tetragonal magnesium aluminum tin telluride Mg₃Al₂SnTe₈ (P4̄), carriers: electrons by HSE -> HSE06 electron effective mass along the lightest direction 0.27 mₑ, HSE06 conduction-band effective mass in the heavy-mass direction 0.28 mₑ, assured electron DOS mass mde calculated with the HSE06 hybrid functional 0.25 mₑ, HSE06 Fermi surface complexity factor for electrons 1, assured electron complexity factor (HSE06) 0.9, minimum vertical separation between the two lowest conduction bands near the CBM (HSE06) 1.14 eV
zinc-blende GaAs (F-43m) by r²SCAN -> volume per atom 22.7 Å³/atom; vs experimental value: volume 22.59 Å³/atom (diffraction)
SiTe₂(0001) grown on ε-GaSe(0001) by r2SCAN+rVV10 (remark: this method failed a lab check: work of separation) -> work of separation (WoS) 0.272 J m⁻²
BaF₂(111) grown on ZrSe₂(0001) by r2SCAN+rVV10 -> work of separation (WoS) 0.239 J m⁻², minimum interfacial distance 3.01 Å, dipole potential step across the interface -0.102 eV
F-43m ZnS(100) on Pcca BiGaO3(001) by r2SCAN+rVV10 with HSE06 band edges -> valence-band offset (ZnS minus BiGaO₃) 0.295 eV, conduction-band offset (ZnS minus BiGaO₃) 0.758 eV
ZnTe(110) on a PbSe(100) substrate, coincidence cell 4 by r2SCAN+rVV10 with HSE06 band edges -> valence-band offset (ZnTe minus PbSe) -0.168 eV, conduction-band offset (ZnTe minus PbSe) 1.56 eV
SrCl₂(111) grown on Ge₂Sb₂Te₅(0001) by r2SCAN+rVV10 -> work of separation (WoS) 0.174 J m⁻², minimum interfacial distance 3.64 Å, dipole potential step across the interface 0.108 eV
CaWO₄(101) on a ZnCN₂(110) substrate by r2SCAN+rVV10 with HSE06 band edges -> valence-band offset (CaWO₄ minus ZnCN₂) -1.10 eV, conduction-band offset (CaWO₄ minus ZnCN₂) -0.442 eV
Ti3WC (Pm-3m) by r²SCAN -> density 7.81 g/cm³, cohesive energy 6.18 eV per atom, density of states at the Fermi energy 0.49 per eV per atom
Mo(110) grown on CaO(100), coincidence cell 2 by r2SCAN+rVV10 -> minimum interfacial distance 2.03 Å, dipole potential step across the interface 2.86 eV
Ru(0001) on BaMoO₄(101) by r2SCAN+rVV10 with HSE06 band edges (remark: this method failed a lab check: a barrier's change between two metals on one substrate) -> n-type barrier height 0.947 eV, p-type barrier height 4.58 eV
CsCl(110) grown on AlInAs₂(112) [zincblende (110)] by r2SCAN+rVV10 -> work of separation (WoS) 0.387 J m⁻², minimum interfacial distance 2.30 Å, dipole potential step across the interface -2.77 eV
SrO(100) on a RuP₂(101) substrate by r2SCAN+rVV10 with HSE06 band edges -> valence-band offset (SrO minus RuP₂) -2.95 eV, conduction-band offset (SrO minus RuP₂) 0.784 eV
interface between W(110) and TaN-terminated Ta₂N(112̄1) (ε-Fe2N type) by r2SCAN+rVV10 -> interfacial cleavage energy 4.86 J m⁻², work of adhesion Wad (at most 2γ_metal) 4.86 J m⁻², contact angle θ 75.9 degrees, equilibrium interface separation deq 2.28 Å
Fm-3m RbI(110) on I41/amd TiO2(101) by r2SCAN+rVV10 with HSE06 band edges -> valence-band offset (RbI minus TiO₂) 2.07 eV, conduction-band offset (RbI minus TiO₂) 3.09 eV
PdSb₂(100) on SrH₂(001) by r2SCAN+rVV10 with HSE06 band edges (remark: this method failed a lab check: a barrier's change between two metals on one substrate) -> n-type barrier height 2.23 eV, p-type barrier height 1.98 eV
LaOCl(001) on a Na₄OI₂(001) substrate by r2SCAN+rVV10 with HSE06 band edges -> valence-band offset (LaOCl minus Na₄OI₂) -2.50 eV, conduction-band offset (LaOCl minus Na₄OI₂) -0.626 eV
YZn(100) grown on cubic ZnS(100) by r2SCAN+rVV10 -> minimum interfacial distance 2.61 Å, dipole potential step across the interface -2.86 eV
amorphous Si0.7Al0.3O1.13N0.48 on 4H-SiC by dielectric-dependent PBE0 (remark: a learned potential made the glass) -> computed Eg of the dielectric 6.60 eV
P63/mmc NiSb(10-11) on P63/mmc LaSeF(10-10) by r2SCAN+rVV10 with HSE06 band edges (remark: this method failed a lab check: a barrier's change between two metals on one substrate) -> n-type barrier height 0.528 eV, p-type barrier height 1.92 eV
Pt₃Te₄(0001) grown on AlN(0001)A, coincidence cell 2 by r2SCAN+rVV10 -> minimum interfacial distance 2.04 Å, dipole potential step across the interface -0.332 eV
NaScO₂(101̄4) on a Ca₄P₂O(001) substrate by r2SCAN+rVV10 with HSE06 band edges -> valence-band offset (NaScO₂ minus Ca₄P₂O) -2.93 eV, conduction-band offset (NaScO₂ minus Ca₄P₂O) 0.817 eV
hexagonal Co(0001) grown on Ru₇B₃(0001) by r2SCAN+rVV10 -> work of separation (WoS) 4.81 J m⁻², minimum interfacial distance 2.15 Å, Φ(Co) − Φ(Ru₇B₃) -0.0948 eV
HfNi4Be2Si2 (P4/mmm), (112) surface, no spin by r²SCAN -> vacuum work function 4.86 eV
LiF(100) on a Li₂O(111) substrate, coincidence cell 2 by r2SCAN+rVV10 with HSE06 band edges -> valence-band offset (LiF minus Li₂O) -4.04 eV, conduction-band offset (LiF minus Li₂O) 1.15 eV
tetragonal MoO₂(100) grown on Rh(110) by r2SCAN+rVV10 -> work of separation (WoS) 2.07 J m⁻², minimum interfacial distance 1.95 Å, Φ(MoO₂) − Φ(Rh) 1.80 eV
Pt(100) grown on BaCeO₃(010) by r2SCAN+rVV10 -> minimum interfacial distance 2.04 Å, dipole potential step across the interface 2.94 eV
AuSn₄(010) grown on CaS(100) by r2SCAN+rVV10 -> minimum interfacial distance 2.51 Å, dipole potential step across the interface 1.04 eV
CaAgAs(101̄0) on a GaSb(111)A substrate by r2SCAN+rVV10 with HSE06 band edges -> valence-band offset (CaAgAs minus GaSb) 0.255 eV
tetragonal Y-Ga compound YGa₂ (P4₂/mmc) by r²SCAN -> energy liberated by reaction with solid Al 0.00 eV per Al atom, weight gain in the first step of aluminum uptake 0.0 %
F-43m CdS(100) on Pm-3m SrZrO3(100), fit 2 by r2SCAN+rVV10 with HSE06 band edges -> valence-band offset (CdS minus SrZrO₃) -0.0598 eV, conduction-band offset (CdS minus SrZrO₃) -2.80 eV
MgCl₂(0001) grown on AlGaAs₂(100) [zincblende (110)] by r2SCAN+rVV10 -> work of separation (WoS) 0.154 J m⁻², minimum interfacial distance 3.48 Å, dipole potential step across the interface -0.0765 eV